DFT results

compound; symmetry; case; functional; remark; calculated energy band gap [eV]; experiment
hexagonal Fe6BSi2; P-62m; -; LDA; -; 0.00; -
tetragonal LaVO4; I41/amd; at 4.5 GPa; mBEEF; -; 3.50; LaVO4 (monoclinic monazite, P21/c) at ambient pressure: band gap 3.5 eV (powder)
tetragonal IrSe2; P42/mnm; -; HSE; -; 0.00; IrSe2 (Pnma): optical gap 1.0 eV (300 K, direct, approximate)
cubic LiLaScCd; F-43m; -; HSE03; -; 0.00; -
cubic Cs2KAlCl6; Fm-3m; -; DD-RSH-CAM; -; 8.10; -
rhombohedral Ca2Cu3Sn; R-3m; -; HISS+SOC; -; 0.00; -
alpha-ZrSi; Pnma; -; HSEsol; -; 0.00; band gap 0 eV (B27, metallic, no gap)
corundum V2O3; R-3c; -1% biaxial strain in the (10-10) plane; HSE; doubtful; 1.10; unstrained V2O3 (C2/c): band gap 0.6 eV (at an unstated temperature)